Calculated properties

compound, symmetry, method, remark, V/N [Å^3/atom], experiment
rhombohedral V₂MgCa₂O₈, "R3̄m, rhombohedral", SevenNet-l3i5 (machine-learned potential), -, 13.1, -
monoclinic Zn₂Cd₃MgTe₂S₄, "Cm, monoclinic", PET-OMat-S (machine-learned potential), -, 26.6, -
orthorhombic Sn₂PtPd₂, "Cmc2₁, orthorhombic", PET-OMat-S (machine-learned potential), -, 18.2, -
monoclinic Pb₄SeS₂, "C2/m, monoclinic", PBEsol, -, 27.1, -
hexagonal Sc₂SbTe, "P6₃/mmc, hexagonal", r2SCAN, -, 25.5, -
Ti2CdAu, P21/m, PBEsol, -, 17.2, -
orthorhombic ordered Cs₀.₅Rb₀.₅KLu₂P₂O, "Amm2, orthorhombic", HSE06, -, 25.6, -
orthorhombic AlInBP₃, "Imm2, orthorhombic", SevenNet-l3i5+D3(BJ) (machine-learned potential), doubtful: it relaxed to a cell whose proportions differ from the given one's by over 8%, 17.3, -
BaAuNiSn2, P4/nmm, r²SCAN+rVV10, -, 23.5, -
monoclinic AlIn₅As₃PSb₂, "Pm, monoclinic", SG4, -, 28.8, -
Nb2Si, I4/mcm, r2SCAN, -, 16.3, -
orthorhombic Zn₂Ca₂PbSrS₆, "Amm2, orthorhombic", PBEsol, -, 22.5, -
rhombohedral Sc₃S₂, "R3̄m, rhombohedral", MACE-MPA-0 (machine-learned potential), -, 19.5, -
monoclinic Hg₃S₂Te, "Cc, monoclinic", Stillinger-Weber (force field), -, 27.7, -
tetragonal Cr₆N₂AsP, "I4̄2m, tetragonal", HSE12, doubtful, 11.6, -
Sr2LuBiO6, P21/c, HSE06, -, 14.5, -
tetragonal SnTiPb₂O₆, "I4mm, tetragonal", TPSS, -, 13.1, -
orthorhombic RuSr₂KO₅, "Immm, orthorhombic", MACE-MPA-0 (machine-learned potential), not the ground state, 15.6, -
monoclinic Fe₂Mn₅, "C2/c, monoclinic", MEAM (force field), -, 12.2, -
Ag2AuIn2Sb2, P-1, r2SCAN, -, 24.4, -
monoclinic GaZnCuS₃, "Cm, monoclinic", HSEsol, -, 18.7, -
scheelite-type RbO₄I, -, PBEsol, -, 19.2, volume = 19.04 Å³/atom (diffraction)
rock salt SrPo, -, PET-MAD-S 1.6 (machine-learned potential), -, 39.6, volume = 39.23 Å³/atom (diffraction)
orthorhombic ordered Zr₀.₅Ti₀.₅V₂N, "Imma, orthorhombic", PET-OMat-S (machine-learned potential), -, 12.5, -